Computed values

[HSE06 hybrid DFT] chalcopyrite AlAgSe2: calculated least direct gap = 2.31 eV [observed: band gap = 2.55 eV]
[HSE06 hybrid DFT] Ag2SiS3 [Cmc2_1, orthorhombic]: calculated least direct gap = 2.85 eV, density = 4.34 g/cm³ [observed: Ag2SiS3 (monoclinic, P21/c): density = 4.3988 g/cm³ (calculated from X-ray cell)]
[r²SCAN+rVV10] LaTlSe2 [R-3m, rhombohedral]: calculated least direct gap = 2.52 eV
[HSE06 hybrid DFT] Sr2SbCl [R-3m, rhombohedral]: calculated least direct gap = 1.61 eV